With LDA, we obtain for orthorhombic TiO₂(001) surface in Pnma, no. 62 (4.5 Å thick layer) an electron affinity χ of 4.64 eV. In experiments on TiO2 (rutile, P42/mnm), the electron affinity is 4 eV (single crystal, derived from Au barrier height, assuming effective mass 9 m0, Au Schottky barrier).
With r2SCAN+rVV10, we obtain for a sheet of α-GeSe in Pnma (4 layers) an electron affinity χ of 3.72 eV. Experiment gives GeSe (Pnma) an electron affinity of 4.27 eV (ionisation energy less the band gap).
Calculations on the (110) surface of vacancy-ordered double perovskite Cs2PtBr6 in Fm-3m (3.8 Å film) with r2SCAN yield an electron affinity χ of 4.43 eV.
Calculations on tetragonal CdIn₂Se₄(101) surface in I-42m, no. 121 (10.4 Å thick layer) with HSE06@PBE yield an electron affinity χ of 4.47 eV.